Simulation summary

Compound	Space group	Case	Theory	Remark	Result	measured
Ruddlesden–Popper KLaTiO4	-	-	CHGNet 0.3.0 (machine-learned potential)	-	atomic volume 14.6 Å³ per atom	volume = 14.20 Å³/atom (298 K, diffraction)
Ag5Cu2Sn5	#156	-	rev-vdW-DF2	-	near-Fermi-level density of states (DOS, window half-width ≈ 0.4 eV) 0.401 states/eV per atom	-
rhombohedral chromium triiodide	-	-	optB86b-vdW	-	magnetization M 0.75 μB per atom	saturation moment per atom = 0.775 μB (BiI3 type)
HfZrSiO6	#156	-	PBEsol	doubtful: it includes the strain energy of another functional's geometry	ΔH_f -2.86 eV per atom	-
ordered CdS0.5Se0.5	#166	-	PBE	doubtful	near-Fermi-level density of states (DOS, window half-width ≈ 0.2 eV) 0.113 states/eV per atom	-
PdCoSi4	#166	-	PBE	-	atomic volume 14.5 Å³ per atom	-
silver tantalate	#127	-	PBE	-	density ρ 8.945 g/cm^3; mean nearest-neighbour distance 2.118 Å; cell parameter a 5.593 Å; unit-cell edge length c 3.997 Å; mean distance between the silver site and the 12 closest atoms 2.814 Å	AgTaO3 (perovskite type): density = 9.244 g/cm³ (X-ray cell volume)
PbZrO3	I4/m	-	PBE	-	density ρ 6.385 g/cm^3; mean nearest-neighbour distance 2.039 Å; cell parameter a 13.44 Å; unit-cell edge length c 3.992 Å; mean distance between the zirconium site and the 4 closest atoms 2.025 Å	PbZrO3 (Pbam): density = 8.3 g/cm³
La2RuAlO6	#123	-	PET-OMat-S (machine-learned potential)	-	B_0 186 GPa	-
Sr2TiNbO6	#87	(001) biaxial strain, ε = +3%	BLYP	-	atomic volume 13.7 Å³ per atom	-
BaAg4La	#216	-	PBEsol	-	atomic volume 23.3 Å³ per atom	-
α-PbO2-type tin dioxide	#60	-0.75% uniaxial deformation along [100]	PBEsol	-	strain energy per atom 0.313 meV/atom; σ (uniaxial, tension positive) -1.002 GPa	-
In5GaSe5S	#156	-	HSE06@PBE	-	computed smallest direct gap 0.833 eV	-
Ga2AlAs3	#115	-	PBEsol	-	average electron effective mass 0.05 m0	-
Ti3AlC	#221	-	r²SCAN+SOC	-	computed band gap 0.00 eV	-
GeTeO4	Cmmm	on the lattice of SnTeO4	HSE06@PBE	-	computed smallest direct gap 1.913 eV	-
PbMgSSe	#123	cell parameters taken from PbCdSSe	r2SCAN	-	mean nearest-neighbour distance 2.901 Å; mean distance between the magnesium site and the 6 closest atoms 2.921 Å	-
In5P2As3	C2	-	vdW-DF-cx	-	ΔH_f -0.16 eV per atom	-
TaMoSe4	-	sheet, uniaxially strained in-plane by -1.5%, normal to a shortest lattice vector	rev-vdW-DF2	-	near-Fermi-level density of states (DOS, window half-width ≈ 0.2 eV) 0.611 states/eV per atom	-
FeSi-type RuSi	P213	-0.75% biaxial strain in the (001) plane	PBE0	doubtful: the step to a band edge, which was taken from another method's bands, may not hold here	computed smallest direct gap 1.564 eV	unstrained RuSi (P213): band gap = 0.26 eV (electrical transport)
IrCo2	#164	-	MS2	not the ground state	magnetization M 1.37 μB per atom	-
D022 MoAl3	-	+0.8% uniaxial deformation along [110]	PBE	-	near-Fermi-level density of states (DOS, window half-width ≈ 0.2 eV) 0.802 states/eV per atom; average band velocity magnitude at E_F 2.914 10⁵ m/s; strain energy per atom 0.846 meV/atom; σ (uniaxial, tension positive) 2.109 GPa	-
Y3InC	Pm-3m	-1.2% biaxial strain in the (110) plane	r2SCAN	-	lowest Γ-point phonon frequency excluding acoustic modes (imaginary reported as negative) 98.94 cm-1	-
ordered Ge0.5Sn0.5O	#99	-	LDA	-	ΔH_f -1.43 eV per atom	-
Li4AgCl5	Immm	-	PW91	-	computed band gap 2.98 eV	-
B1 cadmium telluride	-	(001) biaxial strain, ε = -0.5%	PBEsol	doubtful	Fermi-level density of states 0.489 states/eV per atom	-
In4PbSiP4	#38	-	PBEsol	doubtful	near-Fermi-level density of states (DOS, window half-width ≈ 0.2 eV) 0.305 states/eV per atom	-
Ga3AsP2	#156	-	r²SCAN+D3(BJ)	doubtful: it includes the strain energy of another functional's geometry	ΔH_f -0.48 eV per atom	-
SRO	#140	+1.2% uniaxial deformation along [100]	PBEsol	-	atomic volume 12.0 Å³ per atom	unstrained SrRuO3 (Pnma): volume = 12.08 Å³/atom (diffraction)
LiCO2	#14	-	SevenNet-0 (machine-learned potential)	-	atomic volume 10.0 Å³ per atom	-
GaSn4	#68	-	PBEsol	-	density ρ 7.041 g/cm^3; mean nearest-neighbour distance 2.885 Å; cell parameter a 6.445 Å; unit cell dimension b 12.21 Å; unit-cell edge length c 6.531 Å; mean distance between the gallium site and the 8 closest atoms 2.932 Å	-
vacancy-ordered double perovskite cesium hexachlorotitanate	-	under 1.5 GPa pressure	PBE	without LO-TO splitting	highest optical phonon frequency at Γ 320 cm-1	-